{"formula": "VRhSb", "sg": "F-43m", "case": "at 2.5 GPa", "xc": "CHGNet 0.3.0 (machine-learned potential)", "V/N [Å³ per atom]": 18.7}
{"formula": "Ba2Zn2OSe2F2", "sg": "I4/mmm", "xc": "DFT-PBEsol", "V/N [Å³ per atom]": 18.7}
{"formula": "hexagonal close-packed Rh", "expt.": "Rh (Fm-3m): volume = 13.75 Å³/atom (diffraction)", "xc": "PET-OMAD-S (machine-learned potential)", "V/N [Å³ per atom]": 13.5}
{"formula": "L12 MnPt3", "sg": "Pm-3m", "case": "+1% biaxial strain in the (111) plane", "expt.": "unstrained MnPt3 (Pm-3m): volume = 14.83 Å³/atom (diffraction)", "xc": "DFT-PBEsol", "V/N [Å³ per atom]": 14.7}
{"formula": "CdMg7S5Se3", "sg": "P3m1", "xc": "N12", "V/N [Å³ per atom]": 23.6}
{"formula": "Ag4Cd2Si2Se7S", "sg": "Pm", "xc": "hybrid DFT (HSE06)", "V/N [Å³ per atom]": 25.5}
{"formula": "Ra2SrCaBr8", "sg": "C2/m", "case": "+3% uniaxial strain parallel to [010]", "xc": "hybrid DFT (HSE06)", "V/N [Å³ per atom]": 36.9}
{"formula": "RbCs2K2F5", "sg": "C2/m", "xc": "hybrid DFT (HSE06)", "V/N [Å³ per atom]": 23.5}
{"formula": "Cs2AlVTe4", "sg": "C2", "xc": "DFT (LDA)", "V/N [Å³ per atom]": 37.1}
{"formula": "GaAl3N2P2", "sg": "Pm", "case": "+1.5% uniaxial strain parallel to [001]", "xc": "DFT-PBEsol", "V/N [Å³ per atom]": 15.0}
{"formula": "fcc Pd", "case": "under biaxial strain of +0.75% in the (111) plane", "expt.": "unstrained Pd (Fm-3m): volume = 14.75 Å³/atom (diffraction)", "xc": "DFT (LDA)", "V/N [Å³ per atom]": 14.2}
{"formula": "TiNbWAl", "sg": "I-4m2", "xc": "HSEsol+SOC", "V/N [Å³ per atom]": 16.0}
{"formula": "Ba2MgS2I2", "sg": "I4/mmm", "xc": "PET-OMat-S+D3(BJ) (machine-learned potential)", "V/N [Å³ per atom]": 31.2}
{"formula": "NbSSe", "sg": "P3m1", "xc": "HSE06+D3(BJ)", "V/N [Å³ per atom]": 19.4}
{"formula": "TlRbSe", "sg": "F-43m", "xc": "DFT-PBEsol", "V/N [Å³ per atom]": 37.7}
{"formula": "CdAlSbTe", "sg": "Cm", "xc": "DFT-PBEsol", "V/N [Å³ per atom]": 31.4}
{"formula": "NaInSe2", "sg": "P-3m1", "expt.": "NaInSe2 (R-3m): volume = 23.79 Å³/atom (diffraction)", "xc": "hybrid DFT (HSE06)", "V/N [Å³ per atom]": 24.2}
{"formula": "TaW2ReP4", "sg": "C2", "xc": "optB88-vdW", "V/N [Å³ per atom]": 14.9}
{"formula": "Cu3SbS4", "sg": "P-43m", "expt.": "Cu3SbS4 (I-42m): volume = 19.49 Å³/atom (diffraction)", "xc": "DFT (LDA)", "V/N [Å³ per atom]": 18.4}
{"formula": "SrGa4", "sg": "Fmmm", "expt.": "SrGa4 (I4/mmm): volume = 21.19 Å³/atom (diffraction)", "xc": "BEEF-vdW", "V/N [Å³ per atom]": 22.3}
{"formula": "VWMo2Si8", "sg": "P4/mmm", "xc": "DFT (r2SCAN)", "V/N [Å³ per atom]": 13.2}
{"formula": "CoPt3O6", "sg": "Cmmm", "case": "2 GPa", "xc": "DFT-PBEsol", "remark": "not the ground state", "V/N [Å³ per atom]": 10.9}
{"formula": "Sr4SbPBr2", "sg": "I-4m2", "case": "2 GPa", "xc": "r2SCAN+SOC", "V/N [Å³ per atom]": 32.2}
{"formula": "Rb2NaTcO4", "sg": "I-4", "xc": "r2SCAN+D3(BJ)", "V/N [Å³ per atom]": 17.9}